DFT results

When Li2GeF6 (P-31m) is calculated with DFT-HSE06, the calculated smallest direct gap is 8.946 eV.

Experimentally, unstrained In2S3 (β, I41/amd) has a smallest direct gap of 2.03 eV (300 K, optical). When In2S3 (Imm2) (-1% uniaxial strain along [100]) is calculated with DFT-PBEsol, the calculated smallest direct gap is 0.758 eV.

When ordered CaAs0.5P3.5 (P1, No. 1) is calculated with evGW0@r²SCAN, the calculated smallest direct gap is 1.674 eV.

We ran DFT-HSE06 on LaBrI2 (P21/m) and found that its calculated smallest direct gap is 3.438 eV and its hole mass (harmonic mean over directions) is 0.731 m_e.

When Al2Te5 (Cmc21) is calculated with r²SCANh+SOC, the calculated smallest direct gap is 1.708 eV.

When RbZn4P2As (P4/mmm) is calculated with DFT-HSE06, the calculated smallest direct gap is 0.961 eV.

When Cs2LiGaCl6 (Fm-3m) (at 1 GPa) is calculated with DFT-HSE06, the calculated smallest direct gap is 4.084 eV.

When Au2LiS4Sb (I-4, No. 82) is calculated with DFT-HSE06, the calculated smallest direct gap is 0.965 eV and the hole mass (harmonic mean over directions) is 0.510 m_e.

Measurements on unstrained CdS (sphalerite, F-43m) find a band gap of 2.4 eV. When zinc-blende CdS (F-43m, No. 216) (uniaxially strained by -1% along [001]) is calculated with DFT-HSE06, the calculated smallest direct gap is 1.874 eV.

When MgSO4 (I41/amd) is calculated with mBJ, the calculated smallest direct gap is 8.536 eV.

When Cd3ZnSe3Te (Cm) (+0.75% uniaxial strain along [100]) is calculated with DFT-HSE06, the calculated smallest direct gap is 1.302 eV, the energy relative to the unstrained cell is 0.256 meV/atom and the uniaxial stress, positive in tension is 0.378 GPa.

We ran DFT (LDA) on AsGa2O8Ta (Cmmm, No. 65) and found that its calculated smallest direct gap is 1.155 eV.

Measurements on unstrained O2Sn (P42/mnm) find a band gap of 3.5 eV (approximate). We ran DFT-HSE06 on rutile O2Sn (P42/mnm, No. 136) (uniaxially strained by -1.2% along [100]) and found that its calculated smallest direct gap is 2.890 eV.

Measurements on unstrained S3Sb2 (Pnma) find a smallest direct gap of 1.72 eV (single crystal, optical absorption). We ran HSE06+D3(BJ) on stibnite S3Sb2 (+4.5% biaxial strain parallel to (001), zero out-of-plane strain) and found that its calculated smallest direct gap is 1.800 eV.

We ran DFT-HSE06 on CsKAuAs (Ama2) and found that its calculated smallest direct gap is 1.710 eV.

When C2SiTi (P-4m2, No. 115) is calculated with r²SCANh, the calculated smallest direct gap is 1.503 eV.

When AlLuO3 (Imma, No. 74) is calculated with DFT-HSE06, the calculated smallest direct gap is 6.285 eV.

We ran DFT-HSE06 on Pb3Se2Sn3Te4 (C2/m, No. 12) (ε_biax = -1.5% in the (010) plane) and found that its calculated smallest direct gap is 0.407 eV.

When CdLi2O4Pb (I-42m, No. 121) is calculated with PBEsol+D3(BJ), the calculated smallest direct gap is 0.775 eV.

When AsBrTe (P3m1, No. 156) is calculated with DD-r²SCANH, the calculated smallest direct gap is 1.597 eV.

We ran DFT-HSE06 on AlBaN3Si (P21, No. 4) and found that its calculated smallest direct gap is 4.375 eV.

We ran DFT-r2SCAN on AlCa2O6Ta (Fm-3m, No. 225) and found that its calculated smallest direct gap is 4.149 eV.

When CdLi2MgSb2 (P-4m2, No. 115) is calculated with DFT (LDA), the calculated smallest direct gap is 0.988 eV.

Experimentally, HfSe2 (1T, P-3m1) at ambient pressure has a smallest direct gap of 2.02 eV (reflectivity). We ran sX-LDA on HfSe2 (R-3m, No. 166) (at 4 GPa) and found that its calculated smallest direct gap is 1.596 eV.